Calculated properties

HSE06 hybrid DFT run on La₂YO₂ (I4/mmm) (remark: doubtful: the k-mesh, or the interpolation on it, may be too coarse) finished: density of states within about 0.2 eV of the Fermi level = 0.655 states/eV per atom
PET-OMat-S (machine-learned potential) run on AgCd (Pm-3m), +2.25% biaxial strain in the (001) plane finished: volume = 19.6 Å³/atom; vs experimental value: unstrained AgCd (Pm-3m): volume 18.46 Å³/atom (diffraction)
DFT (PBEsol) run on B-Ta₂O₅ (C2/c) finished: hole mass (harmonic mean over directions) = 3.866 m_e
DFT-LDA run on PbTiAs2O8 (C2/m) finished: hole mass (harmonic mean over directions) = 0.870 m_e, median energy of the optical transitions = 6.466 eV
DFT (PBEsol) run on RhSn (Pnma), +1.2% (100) biaxial strain finished: volume = 18.6 Å³/atom; vs experimental value: unstrained RhSn (P213): volume 16.92 Å³/atom (diffraction)
DFT (PBEsol) run on U2O2Te (I4/mmm) (remark: doubtful) finished: density of states within about 0.2 eV of the Fermi level = 1.729 states/eV per atom, spin polarisation near the Fermi level = 94.90 %
DFT (PBEsol) run on Ru₂MoNiAl₄ (P4mm) finished: volume = 13.3 Å³/atom
DFT (PBEsol) run on GdSc₂ZnN (P4/mmm) finished: lattice constant a = 4.381 Å, lattice constant c = 4.736 Å, density = 5.965 g/cm³, mean distance to the nearest neighbour = 2.407 Å, shortest distance from Sc to its first shell of neighbours = 2.191 Å, longest distance from Sc to its first shell of neighbours = 2.191 Å